Computed values

* cubic perovskite BaVO$_3$: PBEsol+DMFT at 600 K, paramagnetic m*/m$_{band}$ (DMFT) 1.70, Sommerfeld parameter γ per f.u. in dynamical mean-field theory (DMFT) 8.8 mJ/(mol K²), equal-time local moment from DMFT 1.595 μ_B, DMFT local moment m$_{loc}$ on long timescales 0.45 μ_B, PM-state E$_{gap}$ (DMFT) 0.0 eV
* CoO2 in C2/m, double counting: fixed, bands: pbesol, kelvin: 600: PBEsol+DMFT at 600 K with a fixed double counting, paramagnetic m*/m$_{band}$ (DMFT) 1.74, Sommerfeld parameter γ per f.u. in dynamical mean-field theory (DMFT) 18.1 mJ/(mol K²), DMFT long-time local moment along one axis in the paramagnetic state, maximum over sites 0.57 μ_B, largest DMFT instantaneous local moment m$_{inst}$ along the spin quantisation axis 1.54 μ_B
* La$_2$TiN$_3$ in C2/c: PBEsol+DMFT at 600 K, paramagnetic m*/m$_{band}$ (DMFT) 1.02, Sommerfeld parameter γ per f.u. in dynamical mean-field theory (DMFT) 4.6 mJ/(mol K²), equal-time local moment from DMFT 1.36 μ_B, DMFT local moment m$_{loc}$ on long timescales 0.06 μ_B, PM-state E$_{gap}$ (DMFT) 0.0 eV
* Ba4Ta4O11 in P4/mmm: r2SCAN+DMFT at 600 K, paramagnetic m*/m$_{band}$ (DMFT) 1.19, equal-time local moment from DMFT 1.512 μ_B, PM-state E$_{gap}$ (DMFT) 0.0 eV
* Ru$_2$O$_5$ in C2/c: PBEsol+DMFT at 600 K, paramagnetic m*/m$_{band}$ (DMFT) 1.32, Sommerfeld parameter γ per f.u. in dynamical mean-field theory (DMFT) 12.2 mJ/(mol K²), equal-time local moment from DMFT 1.711 μ_B, DMFT local moment m$_{loc}$ on long timescales 0.35 μ_B, PM-state E$_{gap}$ (DMFT) 0.0 eV
* MgTi$_3$N$_4$ in Cmmm: PBEsol+DMFT at 600 K, paramagnetic m*/m$_{band}$ (DMFT) 1.18, Sommerfeld parameter γ per f.u. in dynamical mean-field theory (DMFT) 6.8 mJ/(mol K²), equal-time local moment from DMFT 1.401 μ_B, DMFT local moment m$_{loc}$ on long timescales 0.09 μ_B, PM-state E$_{gap}$ (DMFT) 0.0 eV
* δ3-molybdenum mononitride: PBEsol+DMFT at 600 K, paramagnetic m*/m$_{band}$ (DMFT) 1.12, Sommerfeld parameter γ per f.u. in dynamical mean-field theory (DMFT) 1.7 mJ/(mol K²), equal-time local moment from DMFT 1.655 μ_B, DMFT local moment m$_{loc}$ on long timescales 0.07 μ_B, PM-state E$_{gap}$ (DMFT) 0.0 eV [experimental value: band gap 0 eV (a metal, no gap)]
* Sr$_4$Nb$_5$O$_{15}$ in C2/m: r2SCAN+DMFT at 600 K, paramagnetic m*/m$_{band}$ (DMFT) 1.17, Sommerfeld parameter γ per f.u. in dynamical mean-field theory (DMFT) 15.4 mJ/(mol K²), equal-time local moment from DMFT 1.421 μ_B, DMFT local moment m$_{loc}$ on long timescales 0.11 μ_B, PM-state E$_{gap}$ (DMFT) 0.0 eV